{"formula": "In₃Ga₃NP₄As", "sg": "No. 1", "case": "+1.5% biaxial strain in the (010) plane", "xc": "HSE", "lattice constant a [angstrom]": 6.850, "b-axis length [angstrom]": 6.779, "lattice parameter c [angstrom]": 7.642, "theoretical density [g/cm3]": 4.862, "average nearest-neighbour interatomic distance [angstrom]": 2.266, "shortest bond length from Ga to its first coordination sphere [angstrom]": 1.976}
{"formula": "hexagonal tungsten silicide", "case": "+0.8% uniaxial strain along [1-100]", "experiment": "unstrained WSi2 (I4/mmm): volume 13.48 Å³/atom (diffraction)", "xc": "GGA-PBEsol", "average volume per atom [Å^3/atom]": 13.4}
{"formula": "FePt₂Zn", "sg": "No. 123", "case": "+1.2% biaxial strain in the (001) plane", "xc": "SOGGA", "remark": "doubtful", "magnetocrystalline anisotropy energy E_MCA (positive favors an easy axis) [meV per atom]": -0.020, "magnetocrystalline anisotropy energy density (positive for an easy axis) [MJ/m³]": -0.235}
{"formula": "CsHfI₃", "sg": "No. 194", "xc": "GGA-PBEsol", "theoretical density [g/cm3]": 6.152, "average nearest-neighbour interatomic distance [angstrom]": 3.109, "lattice constant a [angstrom]": 8.467, "lattice parameter c [angstrom]": 6.017, "mean distance d_avg of the 8 nearest atoms from the Hf site [angstrom]": 2.947}
{"formula": "AlSc₄N₅", "sg": "No. 87", "xc": "r²SCAN", "theoretical density [g/cm3]": 4.220, "average nearest-neighbour interatomic distance [angstrom]": 2.162, "lattice constant a [angstrom]": 6.988, "lattice parameter c [angstrom]": 4.461, "mean distance d_avg of the 6 nearest atoms from the Al site [angstrom]": 2.163}
{"formula": "NaInAs", "sg": "No. 12", "case": "-0.5% biaxial strain in the (001) plane", "xc": "PET-MAD-S 1.6 (machine-learned potential)", "average volume per atom [Å^3/atom]": 24.9}
{"formula": "KMg₄As₃", "sg": "No. 123", "xc": "r²SCAN", "theoretical density [g/cm3]": 2.949, "average nearest-neighbour interatomic distance [angstrom]": 2.772, "lattice constant a [angstrom]": 4.430, "lattice parameter c [angstrom]": 10.36, "mean distance d_avg of the 4 nearest atoms from the Mg site [angstrom]": 2.692}
{"formula": "BaZn₂Si₂O₇", "sg": "No. 63", "xc": "r²SCAN", "lattice constant a [angstrom]": 12.97, "b-axis length [angstrom]": 7.848, "lattice parameter c [angstrom]": 6.630, "theoretical density [g/cm3]": 4.294, "average nearest-neighbour interatomic distance [angstrom]": 1.764, "shortest bond length from Zn to its first coordination sphere [angstrom]": 1.945}